At the r²SCAN+rVV10 level, diamond cubic tin (at 2 GPa) shows a calculated VBM–CBM gap of 0.00 eV. As measured, Sn (α (gray tin), Fd-3m) at ambient pressure has a band gap of 0.0 eV (zero-gap). According to PBE+D3, zinc-blende AlP in F-43m (+0.5% biaxial strain in the (001) plane) has a calculated VBM–CBM gap of 1.54 eV. In the lab, unstrained AlP (sphalerite, F-43m) shows a band gap of 2.5 eV (298 K). At the PBEsol level, LuRbS2 in R-3m shows a calculated VBM–CBM gap of 2.07 eV. Experiment gives LuRbS2 (R-3m) a band gap of 4.0 eV (doped, band edge in photoluminescence excitation). At the LDA level, C15 V2Ta in Fd-3m (+3% (001) biaxial strain) shows a calculated VBM–CBM gap of 0.00 eV. In experiments on unstrained V2Ta (C-15, Fd-3m), the band gap is 0 eV (a metal, no gap). According to PBEsol, graphite (carbon) in P6_3/mmc (+1.2% (0001) biaxial strain) has a calculated VBM–CBM gap of 0.00 eV. As measured, unstrained C (graphite, P63/mmc) has a band gap of 0.0 eV (0 K). At the HSE06 level, InAl3P4 in P-4m2 shows a calculated VBM–CBM gap of 2.25 eV. At the HSE06 level, hafnium oxysulfide in P2_13 shows a calculated VBM–CBM gap of 3.96 eV. At the PBEsol level, MoTiSi in P3m1 shows a calculated VBM–CBM gap of 0.00 eV. At the LDA level, LaIn in Pm-3m (on the lattice of YIn) shows a calculated VBM–CBM gap of 0.00 eV. At the r²SCAN+SOC level, AlB2N2P in P3m1 shows a calculated VBM–CBM gap of 0.29 eV. At the HSE06 level, AlScN2 in P3m1 (using the ScGaN2 cell parameters) shows a calculated VBM–CBM gap of 4.40 eV. At the GW (G0W0@PBE) level, perovskite potassium magnesium trifluoride (+2.4% (001) biaxial strain) shows a calculated VBM–CBM gap of 11.12 eV. At the PBEsol+SOC level, SnKP in P6_3mc (using the KSnAs cell parameters) shows a calculated VBM–CBM gap of 0.47 eV. At the HSE06@PBE level, CuAu-ordered AlGaN2 (-0.5% (001) biaxial strain) shows a calculated VBM–CBM gap of 4.19 eV. At the GW (G0W0@PBE) level, rock-salt magnesium sulphide shows a calculated VBM–CBM gap of 4.27 eV. According to PBEsol, SnCa in Cmcm has a calculated VBM–CBM gap of 0.00 eV.